Calculated properties

In2GaAlAs4 (#25) | GW (G0W0@HSE06) | theoretical E_gap: 1.2 eV
Nb4B2SnTe (#187), under uniaxial strain of -2.4% in the [11-20] direction | r²SCAN | average transverse strain: 0.661 %
LaAgMo2O8 (#82), +1.5% biaxial strain parallel to (001) | HSE06 | theoretical E_gap: 4.1 eV
Cd2Mn2SeTe3 (#156) | PBEsol (remark: not the ground state; doubtful: the gap is so narrow that the bands may be inverted) | direction-averaged hole mass mh (harmonic mean): 0.165 m_e
HfRuIrAl (F-43m) | LDA | formation enthalpy: -0.9 eV per atom
Ca2AuAs (#225) | PET-OMAD-S (machine-learned potential) | formation enthalpy: -1.0 eV per atom
CsRbLi3I5 (#8) | HSE06 (remark: doubtful: it includes the strain energy of another functional's geometry) | enthalpy of mixing ΔH_mix from the C2/m end members Cs2Li3I5 and Rb2Li3I5: 1.490 meV atom⁻¹
Hf2AlSi2 (#71), -0.8% biaxial strain parallel to (010) | vdW-DF3-opt2 | theoretical E_gap: 0.0 eV
ScTiAl6 (P4/mmm) | vdW-DF3-opt1 | theoretical E_gap: 0.0 eV
AlGa3N3As (Cm), on the lattice of AlGa3N3P | PBEsol | density of states N(E) averaged over approximately EF ± 0.2 eV: 0.068 states/eV per atom
Ca2AuAg (P4/mmm) | MACE-MPA-0 (machine-learned potential) | lowest zone-centre optic mode frequency (negative when imaginary): 31.28 1/cm
LuSeF (#129) | r²SCAN | lowest zone-centre optic mode frequency (negative when imaginary): 74.02 1/cm | direction-averaged optical dielectric constant: 6.224 | directionally averaged long-wavelength refractive index: 2.495
GdOBr (#129) | DD-RSH-CAM | total magnetic moment per atom: 2.3 μB/atom
YGaAl3N5 (#44) | PBEsol | theoretical E_gap: 2.1 eV
BaAuIn (#187), lattice fixed to that of BaPdIn | HSE06 (remark: without LO-TO splitting) | ω_max(Γ): 151 1/cm
half-Heusler YNiBi | HSE06 (remark: doubtful: the run may have ended in a false, metastable or unconverged electronic or spin state) | theoretical E_gap: 0.3 eV
FeRh4Ge3 (#123), lattice fixed to that of FeCo4Ge3 | PET-OMat-S (machine-learned potential) | lowest zone-centre optic mode frequency (negative when imaginary): 77.30 1/cm
B2 CoFe, +2.4% biaxial strain parallel to (110) | r²SCAN+rVV10 | volume: 12 Å^3/atom; vs experiment: unstrained CoFe (Pm-3m): volume = 11.66 Å³/atom (diffraction)
Sn3Si (#51) | r²SCAN | formation enthalpy: 0.1 eV per atom
LiSrCuF6 (#149) | r²SCAN | theoretical E_gap: 2.1 eV
InS (Pnnm) | vdW-DF2 | theoretical E_gap: 1.1 eV; vs experiment: band gap = 2.07 eV (orthorhombic, 4.2 K)
CsK3H4O4 (#1) | r²SCAN+D3(BJ) (remark: doubtful: it includes the strain energy of another functional's geometry) | enthalpy of mixing ΔH_mix from the Cmc21 end members KHO and CsHO: 24.14 meV atom⁻¹
V4CN3 (#35) | PBEsol | formation enthalpy: -1.1 eV per atom
MgGeTe2 (#186) | HSE06 | theoretical direct band gap: 2.126 eV
CeSeH (#194) | LDA | volume: 17 Å^3/atom
CuV2O6 (#2), uniaxial [001] strain of +1%, laterally clamped | HSEsol | max. atomic spin moment ms: 0.741 μB; vs experiment: CuV2O6 (P-1): ordered moment = 0.72 μB (for Cu, assuming one of two possible magnetic structures, extrapolated to 0 K, by neutron diffraction, on a powder)
B3P2Sb (P3m1) | r²SCAN | theoretical direct band gap: 1.406 eV
Mg4TeSe3 (#186) | PET-OMat-S (machine-learned potential) | volume: 29 Å^3/atom
BiO2 (C2/c) | BEEF-vdW | formation enthalpy: -1.1 eV per atom
HgSc2Se2Te2 (#5) | r²SCAN | lattice parameter a: 8.678 Å | cell length b: 12.21 Å | unit-cell parameter c: 6.100 Å | density ρ: 4.956 g/cm^3 | average nearest-neighbour interatomic distance: 2.660 Å | conventional unit-cell parameter β: 133.2 degrees
Nb3VSn2 (#38) | optB88-vdW (remark: doubtful: it includes the strain energy of another functional's geometry) | formation enthalpy: 0.0 eV per atom
CaFeOS (#4), +2.4% (100) biaxial strain, out-of-plane dimension fixed | r²SCAN+rVV10 | theoretical E_gap: 1.2 eV; vs experiment: unstrained CaFeOS (polar hexagonal layered, CaZnOS type, P63mc): band gap = 1.43 eV (powder, diffuse reflectance UV-visible spectroscopy)